{"formula": "K3WO5", "sg": "Cmc21", "xc": "r2SCAN+U", "remark": "the magnetic order is undecided", "largest atom-resolved magnetic moment [μB]": 0.94, "saturation magnetization [T]": 0.06, "ferromagnetic stabilization energy relative to the lowest competing magnetic order [meV per magnetic atom]": 0.0}
{"formula": "Ca1 Ni1 Sr1", "sg": "Cmcm", "xc": "DFT (r2SCAN)", "remark": "the magnetic order is undecided", "largest atom-resolved magnetic moment [μB]": 0.20, "saturation magnetization [T]": 0.00, "absolute spin polarisation at the Fermi level [%]": 0.00, "ferromagnetic stabilization energy relative to the lowest competing magnetic order [meV per magnetic atom]": -1.4}
{"formula": "Cr2 O6 Pd1", "sg": "P4_2/mnm", "xc": "DFT (r2SCAN)", "largest atom-resolved magnetic moment [μB]": 1.66, "saturation magnetization [T]": 0.00, "absolute spin polarisation at the Fermi level [%]": 0.00, "ferromagnetic stabilization energy relative to the lowest competing magnetic order [meV per magnetic atom]": -6}
{"formula": "Hf12 Mo4 N24 Sc7 Ti1", "sg": "C2", "xc": "DFT (r2SCAN)", "largest atom-resolved magnetic moment [μB]": 0.47, "saturation magnetization [T]": 0.00, "absolute spin polarisation at the Fermi level [%]": 0.00, "ferromagnetic stabilization energy relative to the lowest competing magnetic order [meV per magnetic atom]": -5}
{"formula": "O6 Ru2 Sr1", "sg": "P-31m", "xc": "DFT (r2SCAN)", "largest atom-resolved magnetic moment [μB]": 1.41, "saturation magnetization [T]": 0.00, "ferromagnetic stabilization energy relative to the lowest competing magnetic order [meV per magnetic atom]": -207, "observed": "ordered moment 1.471 μB (for Ru, 20 K, neutron powder diffraction)"}
{"formula": "Mn2CoGa", "sg": "P4/nmm", "xc": "DFT (r2SCAN)", "largest atom-resolved magnetic moment [μB]": 3.59, "saturation magnetization [T]": 0.27, "absolute spin polarisation at the Fermi level [%]": 47, "ferromagnetic stabilization energy relative to the lowest competing magnetic order [meV per magnetic atom]": -206, "observed": "Mn2CoGa (F-43m): saturation moment per atom 0.525 μB (5 K, magnetometry)"}
{"formula": "Mn2 Mo3 N8 Ni3", "sg": "Cm", "xc": "DFT (r2SCAN)", "largest atom-resolved magnetic moment [μB]": 3.54, "saturation magnetization [T]": 0.00, "absolute spin polarisation at the Fermi level [%]": 0.00, "ferromagnetic stabilization energy relative to the lowest competing magnetic order [meV per magnetic atom]": -110}
{"formula": "Be1 Co3 Si2", "sg": "P2_12_12_1", "xc": "DFT (r2SCAN)", "largest atom-resolved magnetic moment [μB]": 0.92, "saturation magnetization [T]": 0.34, "absolute spin polarisation at the Fermi level [%]": 5, "ferromagnetic stabilization energy relative to the lowest competing magnetic order [meV per magnetic atom]": 8.7}